Simulation summary

crystal & space group & functional & result & experimental value \\
\hline
Ba$_2$MgGe$_2$O$_7$ & No. 113 & HSE06 & total magnetic moment per atom 0.00 Bohr magnetons per atom & - \\
Zn$_3$As$_2$ & No. 137 & HSE06 & calculated direct band gap 0.62 eV; calculated E$_g$ (with SOC) 0.52 eV & Zn3As2 (I41/acd): band gap = 1.0 eV; Zn3As2 (phase not stated): band gap = 0.9 eV \\